Task: estimate the vdW-DF-C09 result for SrPb2Bi (P4/mmm) (remark: doubtful).
Answer: density of states within about 0.2 eV of the Fermi level 0.563 states/eV per atom

Task: estimate the r2SCAN+D3(BJ) result for Sn3Se2Te4 (P-3m1) (using the Zr3Se2Te4 cell parameters).
Answer: density of states within about 0.2 eV of the Fermi level 0.286 states/eV per atom

Q: What does GGA-PBEsol give for CrC2 (P6422) (remark: doubtful)?
A: The density of states within about 0.2 eV of the Fermi level is 0.506 states/eV per atom.

Q: What does MS-B86bl give for MoNi (P4/nmm) (using the TaNi cell parameters)?
A: The density of states within about 0.2 eV of the Fermi level is 1.379 states/eV per atom and the mean Fermi velocity is 2.101 10⁵ m/s.

Task: estimate the LAK result for VAuGa (P-62m) (remark: not the ground state).
Answer: density of states within about 0.2 eV of the Fermi level 0.554 states/eV per atom, spin polarisation near the Fermi level 69.09 % and largest spin moment on one atom 2.243 μB

Q: What does DFT-LDA give for SbSO (I4/mmm)?
A: The density of states within about 0.2 eV of the Fermi level is 0.111 states/eV per atom.

Task: estimate the GAM result for 4H-Au (P63/mmc) (started as P63/mmc).
Answer: density of states within about 0.2 eV of the Fermi level 0.289 states/eV per atom, Drude plasma energy (mean over directions) 8.607 eV, Drude plasma energy (in the basal plane) 8.631 eV, Drude plasma energy (along c) 8.559 eV, resistivity times mean free path, ρλ (mean over directions) 9.077 10⁻¹⁶ Ω m² and resistivity times mean free path, ρλ (in the basal plane) 8.923 10⁻¹⁶ Ω m²
As measured, Au (Fm-3m) has a plasma energy of 9.02 eV (Drude fit to measurements, epsilon infinity taken as 1) and a plasma energy of 9.03 eV (Drude fit by eye to infrared optical constants). As measured, Au (phase not stated) has a plasma energy of 9.03 eV (Drude parameter).

Task: estimate the rVV10 result for TaSn2S2Se4 (P3m1).
Answer: density of states within about 0.2 eV of the Fermi level 0.320 states/eV per atom, shear modulus (Hill average) 20.09 GPa, Young's modulus (Hill average) 51.11 GPa, elastic constant C11 109.6 GPa, elastic constant C12 32.69 GPa and elastic constant C13 15.34 GPa